Simulation summary

Crystal, Symmetry, Case, Functional, Volume [Å³/atom], experimental value
MoAu5, P-62m, -, SevenNet-l3i5 (machine-learned potential), 18, -
rhombohedral perovskite AlBiO3, -, -0.5% equibiaxial strain in (11-20), PET-MAD-S 1.6 (machine-learned potential), 11, -
Al2Rh2Y, I4/mmm, -, vdW-DF-cx, 17, -
HfMn2Ni9, P4/mmm, under uniaxial strain of +0.75% in the [100] direction, PET-OMat-S (machine-learned potential), 12, -
Au2CuPd5, I4/mmm, under uniaxial strain of +1.5% in the [100] direction, SevenNet-0 (machine-learned potential), 16, -
C6H10F6N2Si, P2/c, pressurized to 4 GPa, r2SCAN+rVV10, 8, "C6H10F6N2Si (P2/c) at ambient pressure: volume = 9.40 Å³/atom (100 K, diffraction)"
C5H8NO3PS, P2_1/c, pressurized to 1.5 GPa, rVV10, 10, "C5H8NO3PS (P21/c) at ambient pressure: volume = 10.47 Å³/atom (180 K, diffraction)"
AgAu2In, Cmc21, -, PBEsol, 18, -
InSSbSe2, P3m1, -, LDA, 24, -
BiHfMg2O6, R3, -, SevenNet-0 (machine-learned potential), 12, -
Cu2O3Zr, P2_1/m, -, r2SCAN+D3(BJ), 12, -
MnTiF6 (manganese(II) hexafluorotitanate), Fm-3m, -1% equibiaxial strain in (111), PET-OMat-S (machine-learned potential), 16, -
AlGa5N5As, P3m1, -, r2SCAN+rVV10, 13, -
stannite-type CuInMn2Se4, I-42m, under uniaxial strain of +1% in the [110] direction, r2SCAN+rVV10, 24, -
Ta2Nb7, C2/m, at 2 GPa, r²SCAN, 18, -
AgCuS (silver copper sulfide), Cmcm, -2% equibiaxial strain in (001), PBEsol, 17, unstrained AgCuS (Cmcm): volume = 18.00 Å³/atom (diffraction)
Al5In2P5Sb2, R3m, under uniaxial strain of +3% in the [11-20] direction, HSE06, 25, -
C4H15B11Br6Sn, P-1, -, HSE06+D3, 14, -
ordered HgS0.4Te0.6, I-4m2, -, Stillinger-Weber (force field), 30, -
KOTl, C2/m, under uniaxial strain of -1.2% in the [010] direction, PET-OMat-S (machine-learned potential), 25, unstrained KOTl (C2/m): volume = 23.41 Å³/atom (diffraction)
Ge2S2SnTe, P-3m1, -, PBEsol, 23, -
Li5NCl2, Immm, -, PET-OMAD-S+D3(BJ) (machine-learned potential), 14, -
AgCo9Cu2, P-1, -, MACE-MPA-0 (machine-learned potential), 12, -
In5N2Sb3, Cm, -, r²SCAN, 26, -